Calculated properties

1. ordered Mg0.2Cd0.8S (3 1 0) surface (space group I-4, tetragonal): r2SCAN+rVV10 surface energy 0.78 J/m2
2. W13Mo12Se24S26 (space group P-6): HSE06+D3 calculated band gap 1.52 eV
3. BeAl2GeN4 (space group Pmn21): DFT (r2SCAN) bulk modulus 206 GPa
4. Ti3Mo (space group Immm, orthorhombic): DFT (r2SCAN) formation energy -0.05 eV/atom
5. Be2SnGeP4 (space group P-4m2): DFT (r2SCAN) Debye mean of the sound speeds 4.47 km/s, highest sound speed in any direction 7.06 km/s, lowest sound speed in any direction 3.51 km/s, acoustic impedance of a polycrystal 24.8 MRayl, least lattice thermal conductivity at 300 K by Cahill's model 1.00 W/(m K)
6. Ca2PtInGaAs3 (space group P-3m1, trigonal): r2SCAN+rVV10 density 6.02 g/cm³, energy above competing phases 83 meV/atom, cohesive energy 4.05 eV/atom, states at Fermi level 0.26 per eV per atom
7. NaAlTe3 (space group Pnma, orthorhombic), temperature: 300: r2SCAN+rVV10 lattice thermal conductivity in its best direction at 300 K by the Boltzmann equation in r2SCAN 1.59 W/(m K), mean lattice thermal conductivity with one isotope of each element at 300 K by the Boltzmann equation in r2SCAN 1.18 W/(m K), share of the heat-carrying phonons' scattering that is by four-phonon collisions at 300 K by the Boltzmann equation in r2SCAN 20.0 %, free path beyond which half of the heat is carried at 300 K by the Boltzmann equation in r2SCAN 18.6 nm, lattice thermal conductivity along a at 300 K by the Boltzmann equation in r2SCAN 1.22 W/(m K), lattice thermal conductivity along b at 300 K by the Boltzmann equation in r2SCAN 1.59 W/(m K)
8. LaMg2VN4 (space group P3_121, trigonal): DFT (r2SCAN) shear modulus 66 GPa, Young's modulus 167 GPa
9. AgAlSi2AsP3 (space group P1), (10-1) surface: DFT (r2SCAN) surface energy 0.82 J/m2
10. ZnBeP2ON4 (space group Cmc2_1, orthorhombic): DFT (r2SCAN) volume 9.6 Å³/atom
11. LaB3O6 (space group R3, rhombohedral): DFT (r2SCAN) bulk modulus 173 GPa
12. VOCl (space group I4/m, tetragonal): r2SCAN+U density 3.54 g/cm³, energy above competing phases 59 meV/atom [expt.: VOCl (Pmmn): density = 3.45 g/cm³ (X-ray density)]
13. Li3Pt2 (space group R-3m): rev-vdW-DF2 magnetic moment 0.00 μB/atom
14. Ra2BaCoO4(O2) (space group P-1, triclinic): r2SCAN+U largest atomic moment 2.94 μB, magnetisation 0.00 T, lead of parallel spins over the best other order -4 meV per magnetic atom
15. AcSbSe3 (space group P2_1/c, monoclinic): r2SCANh formation energy -1.37 eV/atom
16. LaSiP2F (space group Pca21), temperature: 300: Boltzmann equation in r2SCAN mean lattice thermal conductivity at 300 K by the Boltzmann equation in r2SCAN 3.77 W/(m K), lattice thermal conductivity in r2SCAN at 300 K in the worst direction 2.96 W/(m K), ratio of the lattice thermal conductivity in r2SCAN at 300 K in the best direction to that in the worst 1.6, mean width of the phonons, as a share of their frequency, in r2SCAN at 300 K 1.7 %, share of the lattice thermal conductivity that is tunnelling between modes at 300 K by the Boltzmann equation in r2SCAN 6.21 %
17. KAl2GeAs (space group P3m1, trigonal), temperature: 300: Boltzmann equation in PET-MAD, on a structure that the potential relaxed and DFT didn't mean lattice thermal conductivity at 300 K by the Boltzmann equation in a learned potential 5.66 W/(m K), lattice thermal conductivity in its best direction at 300 K by the Boltzmann equation in a learned potential 7.29 W/(m K), lattice thermal conductivity in its worst direction at 300 K by the Boltzmann equation in a learned potential 2.39 W/(m K), ratio of the best direction's lattice thermal conductivity to the worst's at 300 K by the Boltzmann equation in a learned potential 3.05, mean lattice thermal conductivity with one isotope of each element at 300 K by the Boltzmann equation in a learned potential 5.76 W/(m K), mean width of the phonons, as a share of their frequency, at 300 K by the Boltzmann equation in a learned potential 1.39 %
18. BiTaO4 (space group C2/c): hybrid DFT (HSE06) volume 13.9 Å³/atom [expt.: BiTaO4 (Pnna): volume = 13.72 Å³/atom (diffraction)]
19. Mo2SiP (space group P-6m2), spin-orbit: if heavy: phonons alone in r2SCAN, at 300 K phonon-limited resistivity at 300 K 17.92 μΩ cm, mean free path of electrons at 300 K in r2SCAN, with any correction for spin-orbit coupling 7.5 nm
20. PbCoSiO4 (space group P6_3, hexagonal), temperature: 300: r2SCAN+U share of the heat-carrying phonons' scattering that is by four-phonon collisions at 300 K by the Boltzmann equation in r2SCAN+U 18.1 %, free path beyond which half of the heat is carried at 300 K by the Boltzmann equation in r2SCAN+U 18.1 nm
21. ordered Ge0.75Si0.25O2 (space group Cmmm, orthorhombic), temperature: 300, mass of: Si, mass: 47.9: Boltzmann equation in r2SCAN, with Si's mass set to 47.9 share of the lattice thermal conductivity that is tunnelling between modes at 300 K by the Boltzmann equation in r2SCAN, with one element's mass changed 1.23 %, share of the heat-carrying phonons' scattering that is by four-phonon collisions at 300 K by the Boltzmann equation in r2SCAN, with one element's mass changed 2.3 %, free path beyond which half of the heat is carried at 300 K by the Boltzmann equation in r2SCAN, with one element's mass changed 63.1 nm, lattice thermal conductivity along a at 300 K by the Boltzmann equation in r2SCAN, with one element's mass changed 38.63 W/(m K), lattice thermal conductivity along b at 300 K by the Boltzmann equation in r2SCAN, with one element's mass changed 34.60 W/(m K), lattice thermal conductivity along c at 300 K by the Boltzmann equation in r2SCAN, with one element's mass changed 52.22 W/(m K)
22. Ag2MgSiTe4 (space group Pmn2_1, orthorhombic): DFT (r2SCAN) lattice thermal conductivity along a at 300 K by the Boltzmann equation in r2SCAN 0.99 W/(m K), lattice thermal conductivity along b at 300 K by the Boltzmann equation in r2SCAN 0.78 W/(m K), lattice thermal conductivity along c at 300 K by the Boltzmann equation in r2SCAN 0.88 W/(m K), free path beyond which half of the heat is carried at 300 K by the Boltzmann equation in r2SCAN 56.6 nm, mean lattice thermal conductivity with one isotope of each element at 300 K by the Boltzmann equation in r2SCAN 0.90 W/(m K), share of the heat-carrying phonons' scattering that is by four-phonon collisions in r2SCAN at 300 K 25 %
23. GeRe2O6 (space group P-31m, trigonal): r2SCANh magnetic moment 0.00 μB/atom
24. CuPdO2 (space group Pmna, orthorhombic), temperature: 300: r2SCAN+U share of the heat-carrying phonons' scattering that is by four-phonon collisions at 300 K by the Boltzmann equation in r2SCAN+U 11.0 %, free path beyond which half of the heat is carried at 300 K by the Boltzmann equation in r2SCAN+U 177.2 nm, rise in the lattice thermal conductivity in r2SCAN+U at 300 K with one isotope of each element 6.4 %